First-principles data

Q: What does GGA-PBEsol give for tetragonal CdFeTe2 in P-4m2 (+3% biaxial strain in the (001) plane, other dimensions held)?
A: The magnetic moment is 0.00 μ_B/atom.

Q: What does GGA-PBE give for tetragonal Ba2F3N3Zr2 in P4mm (-1% biaxial strain in the (001) plane)?
A: The out-of-plane strain normal to (001) is 1.168 %.

Q: What does PET-OMat-S (machine-learned potential) give for GaB2As3 in Imm2 (+0.5% biaxial strain in the (001) plane)?
A: The atomic volume is 16.9 Å³ per atom.

When ZrO2 (P21/c) is measured, the volume is 11.88 Å³/atom (diffraction).
Q: What does RPBE give for anatase-type zirconium dioxide?
A: The atomic volume is 14.7 Å³ per atom.

Task: estimate the r²SCAN result for Hf2CN in C2/m.
Answer: volumetric mass density 13.29 g/cm3, nearest-neighbor distance averaged over all atoms 2.271 angstrom, a 10.73 angstrom, lattice parameter b 3.236 angstrom, cell length c 5.602 angstrom and lattice angle β of the conventional cell 100.0 deg

Q: What does PBE+D3(BJ) give for trigonal ordered SnS1.5Te0.5 in P3m1?
A: The DOS near EF (about ±0.2 eV) is 0.247 states/eV per atom.

Q: What does LDA give for trigonal ordered SnS0.5Se1.5 in P-3m1 (+0.5% biaxial strain in the (0001) plane)?
A: The hole conductivity effective mass (directional harmonic mean) is 0.588 mₑ.

When InP (F-43m) is measured, the volume is 25.41 Å³/atom (diffraction).
Q: What does GGA-PBEsol give for wurtzite indium phosphide in P63mc?
A: The atomic volume is 25.3 Å³ per atom.

Task: estimate the GGA-PBE result for trigonal GeS3Sn2 in P-3m1.
Answer: minimum optical phonon frequency ω_min at the Γ point (imaginary modes negative) -84.35 cm⁻¹

Q: What does r2SCAN+D3(BJ) give for trigonal AsGaPSb in P3m1?
A: The calculated bandgap is 0.00 eV.

Q: What does TPSS give for tetragonal FeIrReTi in P4mm (on the lattice of TiReFeCo)?
A: The magnetic moment is 0.41 μ_B/atom.

Task: estimate the r²SCAN result for δ-titanium nitride (+1.5% biaxial strain in the (110) plane, other dimensions held).
Answer: DOS near EF (about ±0.2 eV) 0.423 states/eV per atom and average Fermi velocity 7.133 10⁵ m/s